| Crystal | Symmetry | System | lab value | Method | Remark | Result |
|---|---|---|---|---|---|---|
| Al$_2$PAs | P3m1, no. 156 | -2.4% [0001] uniaxial strain, lateral dimensions fixed | - | GGA-PBEsol | - | ε$_s$ 11.0 |
| Pt$_3$Cd$_4$ | C2/m, no. 12 | cell parameters taken from Ni$_3$Cd$_4$ | - | GGA-PBE | - | mean nearest-neighbour (NN) spacing 2.597 Å; mean distance between the Pt site and its first-shell neighbors 2.703 Å |
| ZrSiN$_2$O | Cc, no. 9 | cell parameters taken from GeSiN$_2$O | - | r²SCAN | - | directional harmonic mean hole mass ⟨1/m$_h$*⟩⁻¹ 1.119 mₑ |
| MgZnO$_2$ | Pmc2$_1$, no. 26 | uniaxial strain ∥ [100]: -0.8% | - | rigid-ion Morse (force field) | - | volume 11.8 Å³ per atom |
| NbW$_2$Mo | Pmmm, no. 47 | strained +3.38% in shear between [100] and [001] | - | RPBE | - | DOS near E$_F$ (about ±0.2 eV) 0.434 states/eV per atom; average v$_F$ 7.322 10⁵ m/s; E$_{strained}$ − E$_{unstrained}$ 5.225 meV/atom; shear stress component 3.026 GPa |
| SrIn$_2$P$_2$ | P6$_3$/mmc, no. 194 | uniaxial strain ∥ [0001]: +1.5% | - | GGA-PBEsol | - | mean transverse strain ε$_{trans}$ -0.324 % |
| AuNi$_2$ | I4/mmm, no. 139 | non-spin-polarized | - | GGA-PBEsol | doubtful | DOS near E$_F$ (about ±0.4 eV) 1.462 states/eV per atom |
| orthorhombic MgSiN2 | Pna21 | - | - | r²SCAN | - | directional harmonic mean hole mass ⟨1/m$_h$*⟩⁻¹ 1.411 mₑ |
| face-centered cubic Au | - | - | C44 42.4 GPa (single crystal, 300 K), Poisson's ratio 0.44 (fcc), longitudinal speed of sound 3240 m/s (293 K, hard drawn), transverse speed of sound 1.2 km/s (approximate), Debye temperature 165 K (compiled low-temperature limit) | r²SCAN | - | elastic stiffness coefficient c$_{44}$ 26.22 GPa; polycrystalline Poisson's ratio ν (Hill average) 0.443; longitudinal sound velocity v$_l$ (polycrystalline) 3.115 km/s; transverse wave speed c$_T$ in a polycrystalline solid 0.996 km/s; θ$_D$ from elastic constants 129.9 K |
| LaSi$_2$ | I4/mmm, no. 139 | - | LaSi2 (I41/amd): formation enthalpy -0.633 eV/atom (298 K) | PET-OMat-S (machine-learned potential) | - | formation enthalpy -0.24 eV/atom |
| SnSiO$_4$ | P2, no. 3 | - | - | r²SCAN | - | directional harmonic mean hole mass ⟨1/m$_h$*⟩⁻¹ 5.491 mₑ |
| LiNbO3-type NiTiO$_3$ | - | - | NiTiO3 (R-3): saturation moment per atom 0.446 μB (in a saturating field, 1.5 K, pulsed-field magnetisation) | GGA-PBE | - | magnetic moment per atom 0.00 μ_B/atom |
| Bi$_2$Se$_3$ | - | two-dimensional structure | - | GGA-PBE | - | formation enthalpy -0.38 eV/atom |
| antifluorite Na$_2$Se | - | - | - | GW (G0W0@PBE) | - | computed minimum vertical band gap 3.458 eV |
| CdZnHf2O6 | R3 | - | - | WC | - | formation enthalpy -2.79 eV/atom |
| Ni3Cu3Sn2 | Pm | at 5 GPa | - | GGA-PBEsol | - | lattice parameter a 4.551 Å; unit cell dimension b 4.219 Å; cell length c 5.274 Å; theoretical density 9.907 g/cm^3; mean nearest-neighbour (NN) spacing 2.540 Å; shortest bond length from Sn to its first coordination sphere 2.595 Å |
| wurtzite InN | P63mc | -1.5% uniaxial strain along [0001] | - | GFN1-xTB (tight binding) | - | E$_{strained}$ − E$_{unstrained}$ 1.228 meV/atom; stress along the uniaxial loading direction (positive for tension) -1.504 GPa |
| InSc$_3$Al$_2$N$_6$ | P3m1, no. 156 | cell parameters taken from InGa$_3$Al$_2$N$_6$ | - | GGA-PBEsol | - | mean nearest-neighbour (NN) spacing 1.932 Å; ⟨d⟩ from the Sc site to its 4 NNs 1.993 Å |
| Sn$_3$S$_2$Se | P$\bar{3}$m1, no. 164 | - | - | GGA-PBE | - | formation enthalpy -0.41 eV/atom |
| LuYAl₂O₆ | #123 | under 3 GPa pressure | - | LAK | - | electron effective mass 0.48 mₑ |
| Ni4TiSiO8 | F-43m | - | - | GGA-PBEsol | - | bulk elastic modulus 208 GPa |
| Co$_3$Fe | Pm$\bar{3}$m, no. 221 | cell parameters taken from Pt$_3$Fe | - | r²SCAN | - | magnetic moment per atom 2.23 μ_B/atom |
| KSrFe$_4$As$_4$ | C2/m, no. 12 | uniaxial strain ∥ [001]: +1% | - | LAK | - | computed VBM–CBM gap 0.00 eV |
| In2ScAlAs4 | P3m1 | - | - | PET-OMat-S (machine-learned potential) | - | Voigt–Reuss–Hill shear modulus 18.85 GPa; Hill-averaged Young's modulus 50.51 GPa; elastic stiffness coefficient c$_{11}$ 81.62 GPa; elastic stiffness coefficient c$_{12}$ 38.94 GPa; elastic stiffness coefficient c$_{13}$ 35.52 GPa; elastic stiffness coefficient c$_{33}$ 90.59 GPa |
| Si$_2$GeSn | Cm, no. 8 | uniaxial strain ∥ [100]: -2.4% | - | DFT-LDA | - | longest Ge bond length in the first coordination shell 2.602 Å; mean transverse strain ε$_{trans}$ 0.617 % |
| ZrNbN$_2$ | P4/mmm, no. 123 | uniaxial strain ∥ [001]: +1% | - | rev-vdW-DF2 | - | DOS near E$_F$ (about ±0.2 eV) 0.449 states/eV per atom; E$_{strained}$ − E$_{unstrained}$ 1.658 meV/atom; stress along the uniaxial loading direction (positive for tension) 5.261 GPa |
| PbCdS2 | R3m | at 2 GPa | - | GGA-PBE | - | lattice parameter a 4.175 Å; cell length c 46.38 Å; theoretical density 5.461 g/cm^3; mean nearest-neighbour (NN) spacing 2.631 Å; shortest bond length from Pb to its first coordination sphere 2.764 Å; longest Pb bond length in the first coordination shell 3.013 Å |
| In$_4$AlSb$_5$ | Imm2, no. 44 | strained +2.25% in shear between [100] and [001] | - | GGA-PBEsol | - | mean nearest-neighbour (NN) spacing 2.755 Å; shortest bond length from Al to its first coordination sphere 2.674 Å; longest Al bond length in the first coordination shell 2.724 Å |
| PbCdSe2 | I4/mcm | - | - | r²SCAN | - | directional harmonic mean hole mass ⟨1/m$_h$*⟩⁻¹ 0.294 mₑ |
| L12 Pt$_3$Ga | - | - | Pt3Ga (P4/mbm): volume 14.76 Å³/atom (diffraction) | PET-MAD-S 1.6 (machine-learned potential) | - | volume 14.9 Å³ per atom |
| ScLaLuAlO6 | R3 | - | - | SevenNet-l3i5 (machine-learned potential) | without LO-TO splitting | highest optical phonon frequency at Γ 674 1/cm |
| V6Al16Pb7 | Fm-3m | - | - | GGA-PBE | - | lattice parameter a 13.68 Å |